* anatase-type ZrO2 in I41/amd, (001) surface, 13.3 Å film: PBE calculated Eg 3.2 eV [lab value: bulk ZrO2 (P21/c): band gap = 5.5 eV]
* B2NP in P3m1, (11-20) surface plane, 5.8-Å-thick slab: PBE (remark: doubtful: it includes the strain energy of another functional's geometry) surface energy σ -0.5 J/m²
* Cd3SSeTe in Cm: SCAN (remark: doubtful: it includes the strain energy of another functional's geometry) alloy formation enthalpy from the Cm parent compounds Cd3S2Se and Cd3Te2Se 11.28 meV per atom
* rock-salt BaTe in Fm-3m, (110) surface plane, 7.5-Å-thick slab: HSE06@PBE calculated Eg 1.6 eV
* AsGe2P, Si-on-As substitution (Si_As) (site 3 of 3) in a sheet, 11.1% Si doping: r2SCAN (remark: doubtful) conduction band minimum below the vacuum level 4.9 eV
* KNa2Nb3S9 in P3m1: PET-OMat-S+D3(BJ) (machine-learned potential) max. Γ phonon freq. (computed cell) 477.6 cm^-1
* body-centered cubic Nb: MACE-MPA-0 (machine-learned potential) cell volume per atom 18 Å3/atom [lab value: volume = 18.56 Å³/atom (diffraction)]
* AsGa6P3Sb2 in Pm: HSE06@PBE calculated Eg 0.8 eV
* SnTeZr in P4/nmm, neutral Te-on-Zr antisite defect (Te_Zr), pure-element reservoirs, 24-atom supercell: SevenNet-0 (machine-learned potential) formation enthalpy 3.0 eV
* AlNO4 in P2_1, (100) surface plane, 3.9-Å-thick slab: PBEsol average nearest-neighbor distance ⟨dNN⟩ 1.438 Å, slab thickness between the outermost nuclei 2.353 Å, smallest interatomic separation 1.332 Å
* InAlSb2 in R3m, (11-20) surface, 4.5 Å film: PBE+D3 conduction band minimum below the vacuum level 3.7 eV
* O6SbSn2Tl in Amm2: PET-OMat-S (machine-learned potential) cell volume per atom 14 Å3/atom
* Mg2ZnO3 in P-3m1, Sb substituting for Zn, 1 in 6: r2SCAN (remark: doubtful) net spin magnetization integrated over the cell 0.125 μ_B, largest atomic spin magnetic moment 0.009 μ_B
* AlGa2InO6 in R3, Pb-on-In substitution (Pb_In), on 1 of 4 sublattice sites: LDA lattice constant a 5.065 Å, cell length c 13.54 Å, average distance from the impurity site to the 6 nearest atoms 2.290 Å, relative change in volume per atom 1.581 %
* FeNiPt2 in P4/mmm, Al-on-Ni substitution (Al_Ni), 25% Al doping: PBE average DOS within approximately ±0.4 eV of the Fermi level 0.990 states/eV per atom, near-EF spin polarization -32.09 %, net spin magnetization integrated over the cell 15.53 μ_B, largest atomic spin magnetic moment 2.970 μ_B
* MgS in P63mc, (10-10) surface, 6.9 Å film: PBEsol surface energy σ 0.6 J/m²